Calculated properties

* Ag₃Sc₂V₃O₁₂ in Ia3̄d: r2SCAN meta-GGA ρ 4.92 g/cm³, E_hull (compound itself excluded from the hull) 16 meV/atom, cohesive energy per atom 5.61 eV/atom
* Ag₂ZnSnS₄ in Pc: r2SCAN meta-GGA ρ 4.76 g/cm³, E_hull (compound itself excluded from the hull) -10 meV/atom, cohesive energy per atom 3.28 eV/atom [expt.: Ag2ZnSnS4 (pirquitasite, I-4): density = 4.822 g/cm³ (calculated from X-ray cell, X-ray diffraction)]
* MgCo₆Ge₆ in P6̄2m: r2SCAN meta-GGA cell volume per atom 12.8 Å³/atom [expt.: MgCo6Ge6 (P6/mmm): volume = 13.27 Å³/atom (diffraction)]
* Hf₂BTe in P6₃/mmc: r2SCAN meta-GGA formation enthalpy -0.87 eV/atom
* SiC7 in P-43m, temperature: 300, grain: 20: r2SCAN meta-GGA lattice thermal conductivity κL in the c direction at 300 K from the phonon BTE with the r2SCAN functional 269.71 W m⁻¹ K⁻¹
* Ti₃Nb₂C₃N₂ in R3m: isotropic Eliashberg theory in r²SCAN superconducting transition temperature from isotropic Eliashberg theory 0.0 K
* BaAgScTe₃ in Pnma: r2SCAN meta-GGA ρ 5.91 g/cm³, E_hull (compound itself excluded from the hull) -15 meV/atom, cohesive energy per atom 3.99 eV/atom
* HfVN₃ in P6₃/mmc: r2SCAN meta-GGA formation enthalpy -1.16 eV/atom
* TaBO4 in I41/a, (112) surface: r2SCAN meta-GGA γ_surf 0.75 J m-2
* Sr₂Hg₂Nb₃O₁₀ in I4/mmm: r²SCAN+rVV10 cell volume per atom 14.9 Å³/atom
* Sr₂AlGeO₆ in Fm3̄m: DFT (PBEsol) elastic shear modulus 107 GPa, modulus of elasticity in tension 267 GPa
* Co₃Ru(101̄1) in P6̄m2: r2SCAN meta-GGA γ_surf 2.41 J m-2
* Sc₃BN in Cmcm: r2SCAN meta-GGA ρ 3.61 g/cm³, E_hull (compound itself excluded from the hull) 129 meV/atom, cohesive energy per atom 5.63 eV/atom, N(EF) 0.60 per eV per atom
* LiNb(BO₃)₂ in R3̄: r²SCANh high-frequency dielectric constant 3.66, frequency of the softest optical mode at the Brillouin-zone center 153 cm-1, highest zone-centre vibrational frequency including the LO shift 1433 cm-1
* MgZnO2 in Pmc21: r2SCAN meta-GGA ρ 4.28 g/cm³, E_hull (compound itself excluded from the hull) 51 meV/atom, cohesive energy per atom 4.47 eV/atom
* CaBeB₂O₅ in C2: r2SCAN meta-GGA total (electronic + ionic) dielectric constant 8.8
* RbYF4 in Cmcm, no spin: r2SCAN meta-GGA ρ 3.32 g/cm³, cohesive energy per atom 5.34 eV/atom
* InAlO₃ in Pnma: HSE06 hybrid DFT calculated smallest direct band-gap energy Eg,dir 4.13 eV
* GeSi₂Sb in R3̄m: HSE06 hybrid DFT calculated electronic band gap 0.73 eV
* NaSbO₂ in C2/c: HSE06 hybrid DFT p-type Fermi surface complexity factor calculated with the HSE06 hybrid functional 2.2, minimum effective mass of holes over all directions at the HSE06 level 0.62 m₀, HSE06-calculated hole mass mh along the highest-mass direction 2.45 m₀, smallest HSE06 direct gap between the top two valence bands near the band edge 0.81 eV, assured hole Fermi surface complexity factor (HSE06) 2.2, assured DOS mass md* for holes from HSE06 2.03 m₀
* Sr₂SiO₄ in C2/c: r2SCAN meta-GGA formation enthalpy -3.24 eV/atom [expt.: Sr2SiO4 (phase not stated): formation enthalpy = -2270.5 kJ/mol (298 K)]
* Bi2O2ICl in P4/nmm: r²SCAN+rVV10 magnetic moment per atom 0.00 μ_B/atom
* Hf₃GeO₈ in I4̄2m: r2SCAN meta-GGA high-frequency dielectric constant ε∞ (r2SCAN) 4.52
* ordered InAs₀.₂P₀.₈(100) in Cmc2₁: r²SCAN+rVV10 γ_surf 0.71 J m-2
* Pd₂P₂O₇(001) in C2/c: r2SCAN meta-GGA γ_surf 0.69 J m-2
* CuZnAuSiTe₄ in I4̄, temperature: 600, bands: hse06, carriers: electrons, doping: 19: strained cells' levels (r²SCAN, without spin-orbit coupling) electron deformation potential 5.3 eV
* Lu₂ZrO₅ in Cmc2₁: r2SCAN meta-GGA αV/3 at 300 K (r2SCAN, full QHA) 4.1 ppm/K, fraction of the positive contribution to thermal expansion canceled by modes with negative Grüneisen parameters at 300 K (r2SCAN) 19 %, minimum principal CTE α_min at 300 K (r2SCAN) 2.8 ppm/K, highest linear thermal expansivity over all directions at 300 K from r2SCAN 5.2 ppm/K
* LiIn₃GaP₃TeS(001) in Imm2: r²SCAN+rVV10 (remark: may be polar) γ_surf 0.77 J m-2
* W4FeB4 in C2/m: Meep, on r²SCAN contrast for dense lines and spaces on the mask 95.6 %, best focus (BF) difference between two pitches on the photomask 5.4 nm
* Ni₃Si in P6₃/mmc: r2SCAN meta-GGA cell volume per atom 10.4 Å³/atom
* CsSiBS4 in I-4: r2SCAN meta-GGA magnetic moment per atom 0.00 μ_B/atom
* Ca₂LuCu₂Si₂S in R3̄m, spin-orbit: if heavy: the Boltzmann equation for a metal (on r²SCAN's electron-phonon coupling, with PBEsol's spin-orbit correction) r2SCAN electron-phonon resistivity at 300 K, SOC-corrected where applicable 20.54 μΩ-cm, ρel-ph (T = 300 K, lowest-resistivity direction) 13.70 μΩ-cm, resistivity anisotropy ρ_max/ρ_min 1037.19, electronic mean free path ℓ at T = 300 K from r²SCAN, with any spin–orbit coupling correction included 18.7 nm, Drude relaxation time at 300 K (r2SCAN, with any spin-orbit correction) 21.3 fs, 300 K resistivity of 8-nm-wide square nanowires from r2SCAN, corrected for spin-orbit interaction where applicable 28.2 μΩ-cm